Computed values

[DFT (LDA)] BaCsP (P4/nmm, no. 129): formation energy per atom = -0.7 eV per atom
[revPBE0] GdKS2 (R-3m): net magnetization = 1.8 μB/atom
[rVV10] At₂Pb (R-3m, no. 166): V/N = 45 Å³ per atom
[DFT-HSE06] Cl₂Yb (Pnnm, no. 58) (remark: 4f levels left out): calculated band gap = 6.9 eV
[LAK] Al3B4N7 (R3m), -0.5% uniaxial strain along [11-20]: calculated direct gap Eg,dir = 5.062 eV
[r2SCAN+D3(BJ)] AuGaSTe (R3m, no. 160) (remark: doubtful): average distance from the Au site to its 4 nearest neighbors = 2.453 Å
[PET-OMat-S (machine-learned potential)] Co₆GeNi (P-6m2, no. 187) (remark: without LO-TO splitting): ω_max(Γ) = 278 1/cm
[DFT-HSE06] Cu₄Ni₃Rh (I4/mmm, no. 139), external pressure of 20 GPa: net magnetization = 0.3 μB/atom
[BEEF-vdW] Si4CSn3 (Cm), at 0.5 GPa: V/N = 22 Å³ per atom
[DFT-r2SCAN] CoReSe4 (Cmmm): D_calc = 7.911 g/cm^3, mean nearest-neighbor separation = 2.399 Å, lattice parameter a = 7.871 Å, unit-cell edge length b = 7.984 Å, unit-cell parameter c = 3.748 Å, average distance from the Se site to its 3 nearest neighbors = 2.426 Å
[vdW-DF2] RuSb (Pnma), +2.4% biaxial strain in the (010) plane: average DOS within approximately ±0.2 eV of the Fermi level = 0.986 states/eV per atom, strain energy = 9.998 meV atom⁻¹, ⟨σ∥⟩ (tension positive) = 3.157 GPa
[PBEsol+SOC] Cd₂EuSb₂ (P-3m1, no. 164): net magnetization = 1.4 μB/atom [expt.: saturation moment per atom 1.4 μB (trigonal, single crystal, in a saturating field, 2 K, isothermal magnetisation)]